Simulation summary

Task: estimate the DD-RSH-CAM with spin-orbit coupling result for BiTaO4 in Pnna (on the r2SCAN structure).
Answer: calculated smallest direct band-gap energy E_g,dir 5.01 eV
In the lab, BiTaO4 (P-1) shows a band gap of 2.77 eV (powder, UV-visible diffuse reflectance).

Q: What does QSGW with the vertex give for monoclinic NaSbS2 (on the r2SCAN structure)?
A: The calculated smallest direct band-gap energy E_g,dir is 2.07 eV.
Experimentally, NaSbS2 (alloy, Fm-3m) has a smallest direct gap of 2.0 eV (film, optical absorption).

Task: estimate the RPBE result for orthorhombic Cd2SnO4.
Answer: calculated smallest direct band-gap energy E_g,dir 0.41 eV

Task: estimate the CAM-B3LYP result for Pb4V2O4(Se2O5)(SeO3)4 in Fdd2 (on the r2SCAN structure).
Answer: calculated smallest direct band-gap energy E_g,dir 6.65 eV

Q: What does HSEsol give for orthorhombic FeSi2?
A: The calculated smallest direct band-gap energy E_g,dir is 1.75 eV.
Experimentally, FeSi2 (Cmce) has a smallest direct gap of 0.83 eV.

Task: estimate the r2SCANh result for cubic double perovskite Ba2YbTaO6.
Answer: calculated smallest direct band-gap energy E_g,dir 3.49 eV

Q: What does mTASK give for Zn3As2 in P42/nmc (on the r2SCAN structure)?
A: The calculated smallest direct band-gap energy E_g,dir is 0.50 eV.
Measurements on Zn3As2 (I41/acd) find a band gap of 1.0 eV.

Q: What does HSE06 with spin-orbit coupling give for orthorhombic Ag8GeS6 (on the r2SCAN structure)?
A: The calculated smallest direct band-gap energy E_g,dir is 1.53 eV.
Measurements on Ag8GeS6 (Pna21) find a band gap of 1.4 eV (single crystal).

Task: estimate the r2SCAN0 result for monoclinic P2Se5 in #14.
Answer: calculated smallest direct band-gap energy E_g,dir 3.20 eV

Q: What does HSEsol give for monoclinic K3GdF6 in #14?
A: The calculated smallest direct band-gap energy E_g,dir is 8.27 eV.

Task: estimate the HSE06+D3 result for rhombohedral Zn2GeO4 in #148.
Answer: calculated smallest direct band-gap energy E_g,dir 4.13 eV
In the lab, it shows a band gap of 4.4 eV (powder, diffuse reflectance).

Q: What does G0W0 from r2SCAN give for trigonal CaI2 in #164 (on the r2SCAN+rVV10 structure)?
A: The calculated smallest direct band-gap energy E_g,dir is 6.78 eV.

Task: estimate the DFT (PBE) result for cubic NaH in #225.
Answer: calculated smallest direct band-gap energy E_g,dir 4.62 eV

Q: What does mTASK give for orthorhombic Rb4Ge(P2Se6)2 in #29 (on the r2SCAN+rVV10 structure)?
A: The calculated smallest direct band-gap energy E_g,dir is 2.31 eV.

Task: estimate the r2SCANh result for monoclinic CeWO4Cl in #7 (on the r2SCAN+U structure).
Answer: calculated smallest direct band-gap energy E_g,dir 1.98 eV

Q: What does G0W0 from HSE06 give for monoclinic Cs2Hg3I8 in #8 (on the r2SCAN+rVV10 structure)?
A: The calculated smallest direct band-gap energy E_g,dir is 3.49 eV.

Q: What does HSE06 with spin-orbit coupling give for macedonite (PbTiO3) (on the r2SCAN structure)?
A: The calculated smallest direct band-gap energy E_g,dir is 3.71 eV.

Task: estimate the r2SCANh result for orthorhombic Ba5(BO3)3F in #62.
Answer: calculated smallest direct band-gap energy E_g,dir 5.45 eV
In experiments on it, the optical gap is 5.3 eV (orthorhombic, Sr5(BO3)3F type, single crystal, 300 K, optical absorption).

Task: estimate the LAK result for CsTbCdSe3 in Cmcm (on the r2SCAN+rVV10 structure) (remark: 4f levels left out).
Answer: calculated smallest direct band-gap energy E_g,dir 2.92 eV
In experiments on it, the band gap is 2.6 eV (single crystal, (001) face).

Task: estimate the r2SCAN0 result for tiemannite (HgSe).
Answer: calculated smallest direct band-gap energy E_g,dir 0.53 eV
In experiments on it, the band gap is 0.0 eV (zero-gap material).

Q: What does PBE+U give for Mn3Ta2O8 in I41/a?
A: The calculated smallest direct band-gap energy E_g,dir is 2.95 eV.

Task: estimate the PBE0 result for vacancy-ordered double perovskite Rb2TeBr6 in #225.
Answer: calculated smallest direct band-gap energy E_g,dir 3.58 eV

Task: estimate the LC-ωPBE result for tetragonal LiBa4Ga5Se12 in #114 (on the r2SCAN+rVV10 structure).
Answer: calculated smallest direct band-gap energy E_g,dir 7.65 eV

Task: estimate the HSEsol result for HgCl in I4/mmm.
Answer: calculated smallest direct band-gap energy E_g,dir 4.14 eV

Task: estimate the G0W0 from PBE result for α-MgH2 in #136 (on the r2SCAN structure).
Answer: calculated smallest direct band-gap energy E_g,dir 6.82 eV

Task: estimate the r2SCAN+D3 result for rhombohedral LaAlO3.
Answer: calculated smallest direct band-gap energy E_g,dir 4.42 eV
Experiment gives it a band gap of 5.6 eV (single crystal, optical measurement).

Task: estimate the QSGW with the vertex result for defect chalcopyrite CdGa2S4 in #82 (on the r2SCAN structure).
Answer: calculated smallest direct band-gap energy E_g,dir 3.84 eV
Experimentally, it has a smallest direct gap of 3.25 eV (thiogallate, 300 K, forbidden transition, optical).

Q: What does r2SCANh give for tetragonal BaCuSeF in #129 (on the r2SCAN structure)?
A: The calculated smallest direct band-gap energy E_g,dir is 2.42 eV.
Experiment gives BaCuSeF (P4/nmm) a band gap of 3.0 eV (P4/nmm, 298 K, bulk, undoped).

Q: What does TASK give for beta-Ga2Se3 in #9 (on the r2SCAN structure)?
A: The calculated smallest direct band-gap energy E_g,dir is 2.36 eV.
In the lab, it shows a band gap of 1.98 eV (β, 300 K, electrical).

Q: What does DD-r2SCANH with spin-orbit coupling give for Tl4Nb2S11 in P-1 (on the r2SCAN+rVV10 structure)?
A: The calculated smallest direct band-gap energy E_g,dir is 2.08 eV.

Q: What does BLYP give for monoclinic CrCl3 in #12 (remark: it relaxed far from the starting structure)?
A: The calculated smallest direct band-gap energy E_g,dir is 1.71 eV.
As measured, CrCl3 (C2/m) has an optical gap of 3.1 eV (monoclinic layered, optical transmission).

Q: What does r2SCAN0 give for half-Heusler HfCoSb?
A: The calculated smallest direct band-gap energy E_g,dir is 3.35 eV.